Calculated properties

## orthorhombic F4Rb2Zn [No. 55]
r2SCAN+rVV10 results
average volume per atom: 17 A^3/atom

## orthorhombic Cs3CuGe2Pb2 [No. 59]
r2SCAN+rVV10 results
average volume per atom: 38 A^3/atom

## SrFe2P2 [I4/mmm]
r2SCAN+rVV10 results
average volume per atom: 17 A^3/atom

## MgIr3 [P63/mmc]
PBE results
average volume per atom: 15 A^3/atom

## MgMn2Ni4Sn [P4/mmm]
r2SCAN results
average volume per atom: 13 A^3/atom

## Sr2Rh [Fm-3m]
r2SCAN results
average volume per atom: 32 A^3/atom

## hexagonal Cr2Fe3Ni9P7 [No. 174]
r2SCAN results
average volume per atom: 11 A^3/atom

## tetragonal Al2CuNaTe4 [No. 82]
HSEsol results
average volume per atom: 30 A^3/atom

## hexagonal AuBaPb [No. 187]
r2SCAN results
average volume per atom: 32 A^3/atom

## Mn2NiBe3 [P63/mmc]
r2SCAN results
average volume per atom: 10 A^3/atom

## tetragonal BrCl2Cu3 [No. 139]
r2SCAN+rVV10 results
average volume per atom: 17 A^3/atom

## orthorhombic AsBaBiZn2 [No. 62]
r2SCAN results
average volume per atom: 26 A^3/atom

## tetragonal K3O12W4 [No. 123]
r2SCAN results
average volume per atom: 12 A^3/atom

## monoclinic FeNi2Pt2Th [No. 8]
r2SCAN results
average volume per atom: 16 A^3/atom

## rhombohedral B6Ce5Fe2 [No. 166]
r2SCAN results
average volume per atom: 16 A^3/atom

## orthorhombic MgO3Pt [No. 70]
r2SCAN+U results
average volume per atom: 11 A^3/atom

## orthorhombic Mn5NNa5P4 [No. 59]
r2SCAN results
average volume per atom: 18 A^3/atom

## monoclinic AlF6OSb [No. 12]
r2SCAN results
average volume per atom: 13 A^3/atom

## rhombohedral BaLaO6Ru2 [No. 155]
r2SCAN results
average volume per atom: 13 A^3/atom

## orthorhombic H2MgO5P2 [No. 40]
PBE results
average volume per atom: 27 A^3/atom

## rhombohedral Cr7Fe2In2S16 [No. 160]
r2SCAN results
average volume per atom: 19 A^3/atom

## monoclinic double perovskite CoO6Pb2Te [No. 14]
r2SCAN+U results
average volume per atom: 13 A^3/atom
measured: CoO6Pb2Te (Fm-3m): volume 12.82 Å³/atom (diffraction)

## orthorhombic B2CsO6Ta [No. 38]
r2SCAN+rVV10 results
average volume per atom: 15 A^3/atom
measured: B2CsO6Ta (Pmn21): volume 14.41 Å³/atom (diffraction)

## orthorhombic CrO4V [No. 65]
r2SCAN results
average volume per atom: 10 A^3/atom
measured: CrO4V (Cmcm): volume 11.38 Å³/atom (diffraction)